PET-MAD-S 1.6 (machine-learned potential) gives AgCuAl2Se4 [Amm2, No. 38] a formation energy per atom of -0.71 eV per atom.

vdW-DF3-opt2 predicts that Ti4SiN2 [Cmcm, No. 63] (remark: doubtful: it includes the strain energy of another functional's geometry) has a formation energy per atom of -1.46 eV per atom.

PBEsol gives Ba2LaO3 [Immm, No. 71] a formation energy per atom of -2.72 eV per atom.

HSE06 predicts that Hf3ZrNi4Ga2BiSb [C2, No. 5] has a formation energy per atom of -0.71 eV per atom.

r²SCAN predicts that Pd2In [C2/m, No. 12] has a formation energy per atom of -0.57 eV per atom. Measurements on Pd2In (Pnma) find a formation enthalpy of -181.2 kJ/mol (powder, 320 K, liquid-tin solution calorimetry).

OFR2 gives V12AlSn3 [Fm-3, No. 202] (remark: doubtful: it includes the strain energy of another functional's geometry) a formation energy per atom of -0.12 eV per atom.

PET-OMAD-S (machine-learned potential) predicts that SnCd2HgS4 [I-4] has a formation energy per atom of -0.38 eV per atom.

PBEsol predicts that Ni2Co3RuSi4 [P2/m, No. 10] has a formation energy per atom of -0.50 eV per atom.

MS1 gives Ca2TiSiSe2O12 [C2, No. 5] (remark: doubtful: it includes the strain energy of another functional's geometry) a formation energy per atom of -2.09 eV per atom.

PET-OMAD-S (machine-learned potential) predicts that Zr4NbC2N3 [R3m, No. 160] has a formation energy per atom of -1.43 eV per atom.

PBEsol gives Cs3RbBr4F4 [Amm2, No. 38] a formation energy per atom of -1.90 eV per atom.

PET-OMAD-S+D3(BJ) (machine-learned potential) predicts that BiSbSeTe2 [P2/m, No. 10] has a formation energy per atom of -0.24 eV per atom.

PBEsol gives Cu8Ni4In3Sn [I4mm, No. 107] a formation energy per atom of -0.04 eV per atom.

HSE06 predicts that Hf2Ir6B [Fm-3m, No. 225] has a formation energy per atom of -1.05 eV per atom.

r²SCAN gives Ba3Au4In2 [C2/m, No. 12] a formation energy per atom of -0.73 eV per atom.

PBEsol gives SnGe3C [Cm, No. 8] a formation energy per atom of 0.47 eV per atom.

r2SCAN+D3(BJ)-ATM predicts that Ge3C [R-3m, No. 166] has a formation energy per atom of 0.55 eV per atom.

rMS-RPBEl gives TaMnFe2Co4As4 [Pm] (remark: doubtful: it includes the strain energy of another functional's geometry) a formation energy per atom of -0.28 eV per atom.

MACE-MPA-0 (machine-learned potential) gives K2Ir2TeSe3 [Cm, No. 8] a formation energy per atom of -0.58 eV per atom.

PBEsol gives FeBi2 [I4/mcm, No. 140] a formation energy per atom of 0.28 eV per atom.

HSE06 gives NbWS3Te [Pmm2, No. 25] (remark: doubtful: it includes the strain energy of another functional's geometry) a formation energy per atom of -0.83 eV per atom.

HSE06 gives Cu2V2O7 [Fdd2, No. 43] (remark: not the ground state) a formation energy per atom of -1.82 eV per atom.

r²SCAN gives Cs3Ag3As2 [R-3m, No. 166] a formation energy per atom of -0.45 eV per atom.

LDA predicts that LiH3S2 [C2/m, No. 12] (remark: doubtful: it includes the strain energy of another functional's geometry) has a formation energy per atom of -0.55 eV per atom.